DFT results

1. C4H12Cl2CuN20 [P4nc, tetragonal]: PBEsol+DMFT calculated electronic band gap 2.02 eV
2. Cu2GaTiS4 [I-4, tetragonal]: r2SCAN volume 19.1 Å³/atom
3. LiFeSn2O6 [R3], spins 120° spiral: PBEsol maximum atom-resolved spin moment 3.947 μ_B, total energy with respect to the ferromagnetically initialised state -3.923 meV per Fe atom
4. USn [P6_3/mmc, hexagonal]: MACE-MPA-0 (machine-learned potential) formation enthalpy 0.30 eV atom⁻¹
5. Cd4Hg2SeSTe4 [C222, orthorhombic], +0.5% biaxial strain in the (001) plane: r2SCAN volume 32.6 Å³/atom
6. CaCu3PdZn2 [Fmm2], -1.6% biaxial strain in the (001) plane: SevenNet-0 (machine-learned potential) volume 15.5 Å³/atom
7. Sn3GeSe4 [R3m, rhombohedral], -0.5% uniaxial strain along [0001]: WC (remark: doubtful: the gap is so narrow that the bands may be crossed or inverted) calculated electronic band gap 0.08 eV
8. La (lanthanum) [I4/mmm, tetragonal]: WC (remark: doubtful: the cell is unstable against strain in DFT) elastic constant C11 31.42 GPa, elastic constant C12 54.23 GPa, elastic constant C13 18.13 GPa, elastic constant C33 50.58 GPa, elastic constant C44 17.72 GPa
9. SnS2 (tin disulfide) [R-3m, rhombohedral]: SevenNet-l3i5+D3(BJ) (machine-learned potential) volume 22.8 Å³/atom
10. CF4 (carbon tetrafluoride) [Cmc2_1, orthorhombic]: PBEsol+D3(BJ) calculated electronic band gap 9.33 eV
11. SrAg3Al2 [P6/mmm, hexagonal]: HSE06 volume 21.0 Å³/atom
12. alpha-boron, -0.8% uniaxial strain along [11-20]: HSE06 calculated electronic band gap 1.98 eV; vs measured: unstrained B (β-rhombohedral, R-3m): band gap = 1.56 eV (intrinsic, approximate)
13. HfPdSi [Pnma, orthorhombic], +1.5% biaxial strain in the (001) plane: r2SCAN volume 16.3 Å³/atom; vs measured: unstrained HfPdSi (Pnma): volume = 16.05 Å³/atom (diffraction)
14. Na2SiSe3 [Cmc2_1, orthorhombic], +0.5% biaxial strain in the (001) plane: r2SCAN harmonic mean of the directional hole effective masses 1.053 m₀, strain energy 0.278 meV per atom, average in-plane stress (tensile positive) 0.313 GPa
15. Sb4S3 [R-3m, rhombohedral], -1% biaxial strain in the (0001) plane: r2SCAN+rVV10 strain energy 1.039 meV per atom, average in-plane stress (tensile positive) -0.687 GPa
16. TaNb2Ni2Al7 [Cm, monoclinic], at 4 GPa: PBEsol calculated electronic band gap 0.00 eV